Simulation summary

At the r2SCAN level, CsTaOBr3Cl in #1 shows a static permittivity of 7.
According to PBEsol, ordered Cs0.25K0.25Rb0.5LiTe in #107 (+1.5% biaxial strain in the (001) plane, other dimensions held) has a static permittivity of 9.
According to PBEsol, AgBiO2 in #11 has a static permittivity of 23.
According to r2SCAN, ordered BaSe0.25Te0.75 in #47 (-0.8% biaxial strain in the (001) plane) has a static permittivity of 12.
According to r2SCAN, CsIBr6 in #166 (on the lattice of CsICl6) has a static permittivity of 13.
According to r2SCAN, K2ThCu2S4 in #12 (+1.5% biaxial strain in the (100) plane) has a static permittivity of 11.
According to r²SCAN+D4, NaLiCdO2 in #156 (-3% biaxial strain in the (11-20) plane) has a static permittivity of 9.
At the r²SCAN+D3(BJ)-ATM level, cubic spinel Zn2GeO4 shows a static permittivity of 12. Experiment gives Zn2GeO4 (R-3) a static permittivity of 7.02 (polycrystal, infrared dispersion analysis).
At the PBEsol level, ordered Ga0.75Al0.25P0.25As0.75 in #25 (+1.5% biaxial strain in the (001) plane, other dimensions held) (remark: doubtful) shows a static permittivity of 15.
At the r²SCAN+D3(BJ)-ATM level, Cd2Ta2O7 in Fd-3m shows a static permittivity of 99.
At the r2SCAN level, RaTe3 in #113 (remark: doubtful) shows a static permittivity of 17.
At the PBEsol level, B4P2AsSb in #25 (remark: doubtful) shows a static permittivity of 11.
At the PBEsol level, Cs2MgH4 in #139 shows a static permittivity of 9.
At the r²SCAN+D4 level, PNO in I212121 (+0.8% uniaxial strain along [100]) shows a static permittivity of 6.
According to r2SCAN, CaBi2O4 in C2/m has a static permittivity of 26.
According to r2SCAN, ordered CaS0.75Se0.25 in #123 (at 0.5 GPa) has a static permittivity of 11.
At the PBEsol level, Li2GaBO4 in #82 shows a static permittivity of 8.
At the r2SCAN level, RbSrCO3F in P-6m2 shows a static permittivity of 7.
At the SOGGA level, BaTiO3 in R-3 shows a static permittivity of 17. In the lab, BaTiO3 (perovskite) shows a static permittivity of 1700 (ceramic, 298 K, at 2200 Hz).
At the r²SCAN+D3(BJ)-ATM level, LuScV2O8 in #119 shows a static permittivity of 15.
According to PBEsol, K2PbHgCl6 in #146 has a static permittivity of 13.
According to PBEsol, ZrMo2O8 in #31 (-0.8% biaxial strain in the (001) plane) has a static permittivity of 12.
According to r2SCAN, ordered Mg0.2Zn0.8Se in #119 (on the lattice of MgZn4S5) has a static permittivity of 8.
According to PBEsol, ordered Sr1.5Ca0.5NBr in #6 has a static permittivity of 15.
At the PBEsol level, ordered YAgTe0.5S0.5Se in #8 (remark: doubtful) shows a static permittivity of 19.
At the PBEsol level, Sr2SiO4 in I4/mmm shows a static permittivity of 17.
At the PBEsol level, wurtzite SiC (-4.5% uniaxial strain along [0001], other dimensions held) shows a static permittivity of 11. Measurements on unstrained SiC (phase not stated) find a static permittivity of 9.7 (substrate material).
According to PBEsol, Li2YO6I in #148 has a static permittivity of 14.
According to r2SCAN, ordered BeSe0.5Te0.5 in #122 has a static permittivity of 8.
According to r2SCAN, Ag2ZnSiSe4 in Pmn21 (remark: doubtful) has a static permittivity of 10.
At the PBEsol+U level, wurtzite ZnSe (+0.5% uniaxial strain along [11-20]) shows a static permittivity of 10. In experiments on unstrained ZnSe (zincblende, F-43m), the static permittivity is 9.2.
At the PBEsol level, Li2TiO3 in Imm2 shows a static permittivity of 43. When Li2TiO3 (β, monoclinic, C2/c) is measured, the static permittivity is 22.2 (ceramic, microwave frequency, sintered at 1250 C, not fully dense (3.183 g/cm3)).